First-principles data

[r2SCAN+D3(BJ)] BaNbSbO₆ in Cm: mean atomic volume = 15.7 A^3/atom
[DFT (PBEsol)] Be₃Zn₃TeSe₅ in Cm (remark: doubtful: it relaxed to a cell whose proportions differ from the given one's by over 8%): mean atomic volume = 20.5 A^3/atom
[DFT (PBEsol)] Ba₂Ca₂BiTe₂Br in I4/mmm: mean atomic volume = 37.1 A^3/atom
[r2SCAN+SOC] ZrTiAu₂Al₂ intermetallic in C2/m: mean atomic volume = 17.3 A^3/atom
[hybrid DFT (HSE06)] K₂Li₄AsSb in Pmm2: mean atomic volume = 25.4 A^3/atom
[r2SCAN0] zircon-type HfSiO₄: mean atomic volume = 10.6 A^3/atom; vs experiment: volume = 10.73 Å³/atom (diffraction)
[DFT (PBEsol)] Ti₅Ir₃ intermetallic in P4/mmm: mean atomic volume = 14.8 A^3/atom
[DFT (r2SCAN)] Ti4AsN2S in P-6m2: mean atomic volume = 12.5 A^3/atom